DFT (PBEsol) gives PbSnSe3 [Amm2, #38] a V/N of 30.5 Å3/atom. DFT (PBEsol) gives Ta2O5 [C2/m, #12] a V/N of 17.9 Å3/atom. Measurements on Ta2O5 (Pmmm) find a volume of 12.73 Å³/atom (diffraction). DFT (PBEsol) predicts that Zr3NbSb2As2 [P-6m2, #187] has a V/N of 21.1 Å3/atom. SOGGA predicts that Ga4Al3As7 [R3, #146] (at 2 gigapascals) has a V/N of 22.0 Å3/atom. PET-MAD-S 1.6 (machine-learned potential) predicts that W5Al2C3 [R-3m, #166] ((11-20) biaxial strain, ε = -3%) has a V/N of 12.3 Å3/atom. r2SCAN meta-GGA gives Cs2PoI6 [Fm-3m] (+1.5% biaxial strain in the (110) plane) a V/N of 49.0 Å3/atom. Experimentally, unstrained Cs2PoI6 (Fm-3m) has a volume of 45.52 Å³/atom (diffraction). SevenNet-0 (machine-learned potential) gives RuCo2NiAl4 [P4/mmm, #123] ((100) biaxial strain, ε = -1.2%) a V/N of 12.2 Å3/atom. DFT (PBEsol) predicts that Pb2SnSiSb4 [I-4, #82] has a V/N of 27.4 Å3/atom. rev-vdW-DF2 gives Bi2Te3 [C2, #5] a V/N of 35.8 Å3/atom. Experiment gives Bi2Te3 (R-3m) a volume of 33.87 Å³/atom (diffraction). GAM gives BaSrCrNbO6 [F-43m, #216] (magnetic ordering: ferromagnetic) a V/N of 13.2 Å3/atom. DFT (PBEsol) predicts that EuAgTeF [P4/nmm, #129] has a V/N of 21.0 Å3/atom. PET-OMat-S (machine-learned potential) gives CoMo2Si2 [C2/m] a V/N of 13.4 Å3/atom. MACE-MPA-0 (machine-learned potential) gives NbRu2Al [P4/mmm, #123] a V/N of 14.9 Å3/atom. Experiment gives NbRu2Al (Fm-3m) a volume of 14.43 Å³/atom (diffraction). PET-OMat-S (machine-learned potential) predicts that O3-NaCoO2 (+0.5% strain applied along the [1-100] axis) has a V/N of 9.6 Å3/atom. DFT (PBEsol) gives CdHgSeTe [Pmm2, #25] a V/N of 31.5 Å3/atom. r2SCAN meta-GGA gives Rb2Si2Se5 [C2/c, #15] ((001) biaxial strain, ε = -1.2%) a V/N of 32.4 Å3/atom.